Computed values

Within r²SCAN+D4, δ-WC is found to have a volume per atom of 10.4 Å3/atom. Measurements on WC (P-6m2) find a volume of 10.38 Å³/atom (diffraction). zircon-type ScPO₄ was studied in HSEsol, where its lattice parameter along the a axis equals 6.541 Å and its unit-cell edge length c equals 5.746 Å. In experiments on it, a = 6.573, c = 5.792 Å (powder X-ray diffraction).